First-principles data

formula & symmetry & case & method & remark & result & lab value \\
\hline
triclinic MgZnS2 (magnesium zinc sulfide) & P1 & ordered P1 structure & r2SCAN meta-GGA & - & energy relative to the Cm ordering 2.280 meV per atom & - \\
trigonal Sn2BO3Br & P321 & using the Pb2BO3Br cell parameters & AM05 & - & G_H 11.42 GPa; aggregate Young's modulus Y (VRH) 29.39 GPa; elastic tensor component C11 61.27 GPa; elastic tensor component C12 32.16 GPa; elastic tensor component C13 5.74 GPa & - \\
hcp iron & P63/mmc & uniaxial strain ε = +2% along [1-100] & TM & - & mean atomic volume 10.0 A^3/atom & unstrained Fe (Im-3m): volume = 11.70 Å³/atom (8 K, diffraction) \\
MnFePtNi5 & Amm2 & +1% uniaxial strain along [100] & r2SCAN meta-GGA & - & calculated energy gap 0.00 eV & - \\
monoclinic CrMoFe2As4 (chromium molybdenum iron arsenide) & Pm & - & PET-OMat-S (machine-learned potential) & - & mean atomic volume 15.0 A^3/atom & - \\
CuAlS2 & P42/m & - & PET-MAD-S 1.6 (machine-learned potential) & - & mean atomic volume 23.6 A^3/atom & CuAlS2 (I-42d): volume = 18.57 Å³/atom (diffraction) \\
rhombohedral MgCd3S2Se2 & R3m & - & DFT (PBEsol) & - & CBM effective mass 0.11 mₑ & - \\
Ba2TiO2S2 & P21/m & - & MACE-MPA-0 (machine-learned potential) & without LO-TO splitting & maximum zone-center phonon frequency (no LO-TO splitting) 762 cm^-1 & - \\
orthorhombic PbGe2Si5 & Pmm2 & uniaxial strain ε = -1.2% along [001] & r2SCAN meta-GGA & - & lattice parameter a 4.011 Å; cell parameter along the b axis 4.015 Å; c-axis length 11.26 Å; ρ 4.514 g/cm^3; ⟨d_NN⟩ 2.424 Å; minimum first-shell distance around Pb 2.594 Å & - \\
cubic PtSTe & F-43m & - & HSE06 hybrid DFT & - & calculated minimum direct energy gap 1.438 eV; G_H 26.16 GPa; aggregate Young's modulus Y (VRH) 67.01 GPa; elastic tensor component C11 75.56 GPa; elastic tensor component C12 38.65 GPa; elastic tensor component C44 33.05 GPa & - \\
FeSi-type RhSn & - & at p = 4.5 GPa & BEEF-vdW & - & mean atomic volume 17.3 A^3/atom & RhSn (P213) at ambient pressure: volume = 16.90 Å³/atom (diffraction) \\
orthorhombic Mg3Be2Se4Te & Imm2 & - & r2SCAN meta-GGA & - & orientationally averaged effective hole mass (harmonic average) 0.600 mₑ & - \\